According to GGA-PBEsol, P substituting for As in zinc-blende InAs (F-43m) (1 in 16) has an energy of substitution of 0.02 eV.

According to mBEEF, a (001) film of Ta4Au (about 11 Å thick ({110} on the underlying cubic axes)) has a theoretical Eg of 0.00 eV.

According to DFT-LDA, CaCu3Ge4O12 (Im-3) (remark: doubtful: it includes the strain energy of another functional's geometry) has an enthalpy of formation of -1.81 eV per atom.

At the N12 level, GaAlCr12Ge2 (Fm-3) shows a N(E) within ~0.4 eV of EF of 0.750 states/eV per atom.

At the GAM level, Ni3PdCo (Cm) shows a N(E) within ~0.4 eV of EF of 1.321 states/eV per atom, an electron spin polarization in an energy window around EF of -74.56 % and a largest local magnetic moment (spin contribution) of 1.894 Bohr magnetons.

At the HSE level, a ZnCd2Se3(10-10) slab (P31m) (thickness t = 12.6 Å) shows a theoretical direct gap Eg,dir of 2.376 eV. Experiment gives bulk ZnCd2Se3 (alloy, P63mc) a band gap of 1.99 eV (295 K, photoluminescence).

At the r²SCAN level, the neutral N(i) defect in Cu5Rh4 (I4/mmm) (supercell of 27 atoms) shows a largest atomic shift in the host crystal of 0.115 Å.

According to r²SCAN, Ga substituting for Zn in TaNi9Zn2 (P4/mmm) (1 in 8) has a N(E) within ~0.4 eV of EF of 0.647 states/eV per atom, an electron spin polarization in an energy window around EF of -46.32 %, a total magnetization of the cell of 8.221 Bohr magnetons and a largest local magnetic moment (spin contribution) of 0.490 Bohr magnetons.

According to DFT-LDA, the neutral Va(Ge) defect in cristobalite-type germania (P41212) (supercell of 24 atoms, under germanium-rich conditions) (remark: doubtful: it includes the strain energy of another functional's geometry) has an E_form of 11.90 eV.

At the HISS level, an AgPdS4(010) slab (P2/c) (thickness t = 7.7 Å) (remark: doubtful: it includes the strain energy of another functional's geometry) shows a surface energy per unit area of 0.13 J m⁻².

According to PBEsol+D3(BJ), a neutral Al vacancy (site 3 of 3) in In2Al5Sb7 (I-4m2) (28-atom cell, from the pure elements) (remark: doubtful: it includes the strain energy of another functional's geometry) has an E_form of 2.44 eV.

According to PET-MAD-S 1.6 (machine-learned potential), InRu4Sc5 (P4/mmm) has a second-order elastic constant C44 of 44.73 GPa, a νH of 0.286, a polycrystalline P-wave velocity of 4.986 km s⁻¹, a transverse sound velocity vt of the polycrystalline aggregate of 2.729 km s⁻¹ and a Debye temperature (elastic) of 348.8 K.

At the HSE level, the B(O) defect in cubic FeBaO3 (Pm-3m) (1 in every 24 substituted) shows a total magnetization of the cell of 35 Bohr magnetons and a largest local magnetic moment (spin contribution) of 4.037 Bohr magnetons.

According to HSE, lacunar spinel GaV4Se8 (F-43m) has a largest local magnetic moment (spin contribution) of 1.492 Bohr magnetons.

According to SCAN+rVV10, a Rh3Pu(111) slab (Pm-3m) (thickness t = 11.4 Å) has a N(E) within ~0.2 eV of EF of 4.509 states/eV per atom.

At the GGA-PBEsol level, InCu3Au2 (P-62m) shows a lowest optical-branch frequency at the BZ center (negative for an imaginary mode) of 75.77 cm⁻¹.

According to r²SCAN, the Si(Zn) defect (6-fold site) in zinc orthotitanate (P4322) (1 in every 8 substituted) has a unit-cell edge length a of 5.967 Å, a lattice constant c of 8.306 Å, an average distance from the dopant site to its 6 nearest neighbors of 1.816 Å and a ΔV/V (per-atom volumes) of -1.953 %.

At the HSE level, a ZnTl2F4(100) slab (I4/mmm) (thickness t = 4.1 Å) shows a theoretical Eg of 5.59 eV.

At the rVV10 level, a sheet of InGa3Se4 (P2/m) (2 layers) shows an electron effective mass of 0.13 m_e.

According to GGA-PBEsol, the Sb(Sn) defect in SnHfO4 (Cmmm) (1 in every 8 substituted) has a theoretical largest energy gap near the Fermi level of 1.825 eV and a theoretical energy separation between the highest filled and lowest empty states of 0.000 eV.

According to GGA-PBEsol, a RuMnLaP2(100) slab (I-4m2) (thickness t = 10.0 Å) has a N(E) within ~0.2 eV of EF of 0.830 states/eV per atom, an electron spin polarization in an energy window around EF of -9.47 % and a largest local magnetic moment (spin contribution) of 2.184 Bohr magnetons.

According to r2SCAN+D3(BJ)-ATM, B substituting for Si in ZrSiO4 (I41/amd) (1 in 8) has a total magnetization of the cell of 1 Bohr magnetons and a largest local magnetic moment (spin contribution) of 0.181 Bohr magnetons.

At the optB88-vdW level, a Hg2CdS3(100) slab (I-4m2) (thickness t = 4.1 Å) shows an ionization potential of 5.74 eV.

According to HSE, a TlCs2As(010) slab (Amm2) (thickness t = 11.2 Å) has an ionization potential of 2.00 eV.

According to rev-vdW-DF2, SnHgAg2S2Se2 (Fmm2) has a theoretical energy separation between the highest filled and lowest empty states of 0.000 eV.

At the GGA-PBEsol level, the neutral F(i) defect in AlCoCe3S7 (P63) (supercell of 24 atoms) shows a largest atomic shift in the host crystal of 0.315 Å.

According to r²SCAN, the Tl(Al) defect in AlTi4 (C2/c) (1 in every 6 substituted) has an energy of substitution of 1.03 eV.

At the MVS level, Te substituting for P in Ca5SbP2 (Fmmm) (1 in 8) shows a N(E) within ~0.4 eV of EF of 0.272 states/eV per atom.

According to HSE, Co2La3Si2N3 (I4/mmm) has a theoretical Eg of 0.00 eV.

According to HSE, the (010) surface of W2CoNi (C2/m) (6.9 Å film) has a theoretical Eg of 0.00 eV.

According to PET-OMat-S (machine-learned potential), the neutral Pb(Sn) defect (next to 3 Se) in SnPbSSe (Pm) (relative to the pure elements, supercell of 32 atoms) (remark: doubtful: it includes the strain energy of another functional's geometry) has an E_form of -0.04 eV.

According to GGA-PBEsol, the B(Ga) defect (site 1 of 2) in GaIn2Sb3 (P3m1) (1 in every 8 substituted) has a theoretical energy separation between the highest filled and lowest empty states of 0.000 eV.